Crystal	Symmetry	experiment	Theory	Remark	Volume [Å³/atom]
CrReO4	P-43m	CrReO4 (C2/m): volume 10.23 Å³/atom (diffraction)	WC	-	14
InGaNAs	P3m1	-	DFT (PBE)	-	20
L10 AuCu	P4/mmm	volume 14.39 Å³/atom (diffraction)	MACE-MPA-0 (machine-learned potential)	-	15
Sn2SeS	P4/mmm	-	PET-MAD-S 1.6 (machine-learned potential)	-	26
YTaMoW3	R3m	-	DFT (PBEsol)	-	18
GaSb	-	-	PBEsol+D3	-	29
AgP2BiSe6	R-3	volume 25.30 Å³/atom (293 K, diffraction)	PET-OMat-S+D3(BJ) (machine-learned potential)	-	25
Bi3SbSe3Te3	Pm	-	PBE+D3(BJ)	-	30
ZnCdIn4Se8	C2	-	PET-MAD-S 1.6+D3(BJ) (machine-learned potential)	-	28
In3GaSc2N6	Cm	-	PET-OMAD-S (machine-learned potential)	-	14
Ga6AlInP8	Pm	-	PET-OMAD-S (machine-learned potential)	-	21
half-Heusler HfPtGe	F-43m	-	PET-OMat-S (machine-learned potential)	-	20
Ga4AlAs5	I-4	-	PET-OMat-S+D3(BJ) (machine-learned potential)	-	23
InGa4P3As2	Cm	-	PET-OMAD-S (machine-learned potential)	-	22
Ba2N	R-3m	volume 35.03 Å³/atom (293 K, diffraction)	AM05	-	33
CaCu5-type SrCu5	-	volume 16.21 Å³/atom (diffraction)	DFT (PBEsol)	-	15
FeCoNi	Imm2	-	SevenNet-0 (machine-learned potential)	-	11
ZrGe2Si3N8	R-3m	-	PET-OMat-S (machine-learned potential)	-	10
Cd4TeSe3	P-43m	-	bond-order (force field)	-	29
NbTe4	P4/mcc	volume 27.67 Å³/atom (diffraction)	DFT (PBE)	-	31
Ga4TeSeS2	Cm	-	MACE-MPA-0+D3(BJ) (machine-learned potential)	-	24
PdPTe	Cm	-	MACE-MPA-0 (machine-learned potential)	doubtful: it relaxed to a cell whose proportions differ from the given one's by over 8%	20
Cd3Mg4ZnS5Se3	Cm	-	DFT (PBE)	-	25
RhB	P63/mmc	-	DFT (PBEsol)	-	10
Hf2CN	P4/mmm	-	DFT (PBEsol)	-	12
ZnGeO3	R32	-	MACE-MPA-0 (machine-learned potential)	-	10
In4AlP4As	R3m	-	PET-OMAD-S (machine-learned potential)	-	25
3R-InSe	-	-	MACE-MPA-0+D3(BJ) (machine-learned potential)	-	30
LuAl3	P63/mmc	-	DFT (PBEsol)	-	18
Al3GaH12	R-3m	-	r2SCAN meta-GGA	-	12
zinc-blende SiGe	-	-	SevenNet-l3i5 (machine-learned potential)	-	22
Y2O2Te	I4/mmm	-	MACE-MPA-0 (machine-learned potential)	-	19